{"compound": "Al₃IrLa", "system": "(100) surface slab, about 9 Å thick, with Ga for the outermost Al", "method": "rMS-RPBEl", "vacuum work function [eV]": 3.69}
{"compound": "fergusonite lutetium niobate", "method": "hybrid DFT (HSE06)", "a-axis length [Å]": 6.984, "cell parameter along the b axis [Å]": 10.86, "unit-cell parameter c [Å]": 5.040, "density ρ [g/cm³]": 7.729, "⟨dNN⟩ [Å]": 1.937, "∠(a, c) of the conventional cell [degrees]": 131.7, "experimental value": "a = 6.981, b = 10.827, c = 5.041 Å (single crystal, single-crystal X-ray diffraction, on the paper's own axes)"}